Calculated properties

| Compound | Symmetry | Case | Theory | Remark | Result | observed |
|---|---|---|---|---|---|---|
| Al₂ZrO₅ | Cmcm | - | HSE | - | calculated direct band gap 6.640 eV | - |
| ZrRuZn₂ | P4/mmm | - | AM05 | - | atomic volume 15.4 Å^3/atom | - |
| Sr₂Ag₃AuAl₆ | P6̄m2 | - | r2SCAN+SOC | - | DOS within ~0.4 eV of E_F 0.274 states/eV per atom | - |
| Co₄ZrTaSi₄ | Cmmm | biaxial ε_∥ = +1.6%, (001) plane | PET-MAD-S 1.6 (machine-learned potential) | - | atomic volume 13.2 Å^3/atom | - |
| MnHgS₂ | Pmc2₁ | - | r2SCAN+rVV10 | not the ground state | magnetization M 1.25 Bohr magnetons per atom | - |
| MgCdSSe | P4/mmm | - | HSE | - | compression modulus 74 GPa | - |
| AuCoO₂ | R3̄m | - | mBJ | - | calculated direct band gap 1.945 eV | - |
| Sn₃SSe₂Te₃ | P3m1 | constrained to the Pt₃SSe₂Te₃ lattice | r2SCAN+rVV10 | - | softest optical mode frequency at q = 0 (negative if unstable) 42.33 cm⁻¹ | - |
| YPdP | P6₃/mmc | biaxial ε_∥ = +1%, (0001) plane | OFR2 | - | DOS within ~0.2 eV of E_F 0.335 states/eV per atom; strain energy 2.742 meV atom⁻¹; half-trace of the in-plane stress tensor (compression negative) 2.450 GPa | - |
| MgZn₂O₃ | Imm2 | - | PBE0 | - | calculated energy gap 3.87 eV | MgZn2O3 (alloy, P63mc): band gap 3.99 eV (film, optical transmission) |
| Cs₃RbPb₄I₁₂ | Pm | - | GGA-PBEsol | - | hole eff. mass (directional harmonic avg.) 0.787 m_e; VRH shear modulus G 6.38 GPa; modulus of elasticity (Hill average) 16.52 GPa; highest phonon frequency at q = 0 for the cell used in the calculation 116.5 cm⁻¹; mixing enthalpy with respect to Pnma CsPbI₃ and Pnma RbPbI₃ -0.128 meV atom⁻¹; polycrystalline Poisson's ratio ν (Hill average) 0.293 | - |
| K₅CuO₄ | C2/m | - | HSE12s | - | calculated direct band gap 2.896 eV | - |
| magnesium boron nitride | P4/mmm | biaxial ε_∥ = +1%, (001) plane | HSE | - | calculated energy gap 1.14 eV | - |
| zinc-blende cadmium selenide | - | -3% [111] uniaxial strain | SevenNet-0 (machine-learned potential) | - | strain energy 3.942 meV atom⁻¹; axial stress under uniaxial loading (tensile positive) -1.355 GPa | - |
| HfTiAl₄ | F4̄3m | - | HSE | - | compression modulus 123 GPa | - |
| Cs₃Li₃Bi₂ | R3̄m | - | MACE-MPA-0 (machine-learned potential) | - | softest optical mode frequency at q = 0 (negative if unstable) 29.20 cm⁻¹ | - |
| MgZnO₂ | Pmmn | biaxial ε_∥ = -1.5%, (100) plane | HSE06+BSE | - | index of refraction at 589 nm (excitons included) 1.958 | - |
| Ga₆AlSb₇ | R3m | - | r²SCAN | - | atomic volume 28.9 Å^3/atom | - |
| ScTiNO₂ | I2₁2₁2₁ | - | HSE | - | atomic volume 10.7 Å^3/atom | - |
| W₂SnS₃Se₃ | Cm | biaxial ε_∥ = +0.8%, (001) plane | rVV10 | - | softest optical mode frequency at q = 0 (negative if unstable) 38.52 cm⁻¹ | - |
| Zn₆S₃SeTe₂ | P3m1 | - | GGA-PBEsol | - | c33 121.7 GPa; c44 23.81 GPa; polycrystalline Poisson's ratio ν (Hill average) 0.304; aggregate compressional wave velocity V_P 4.480 km s⁻¹; transverse elastic wave velocity in the polycrystal 2.379 km s⁻¹; Debye temperature Θ_D from the average sound velocity 280.3 K | - |
| rock-salt MgSe | Fm-3m | - | r²SCAN | - | ΔE_f -1.46 eV/atom | formation enthalpy -272.3 kJ/mol (rocksalt, 298 K) |
| Ba3SrMg4 | Im-3m | - | GGA-PBEsol | - | DOS within ~0.4 eV of E_F 0.948 states/eV per atom; VRH shear modulus G 11.02 GPa; modulus of elasticity (Hill average) 27.65 GPa; highest phonon frequency at q = 0 for the cell used in the calculation 161.0 cm⁻¹; mixing enthalpy with respect to Pmma BaMg and Pmma SrMg 2.702 meV atom⁻¹; polycrystalline Poisson's ratio ν (Hill average) 0.255 | - |
| Mn₃Mo | Immm | - | WC | - | DOS within ~0.2 eV of E_F 1.246 states/eV per atom; mean Fermi velocity ⟨v_F⟩ 2.588 10⁵ m/s; spin polarization P close to the Fermi level 46.74 %; largest atomic spin magnetic moment 1.587 μ_B | - |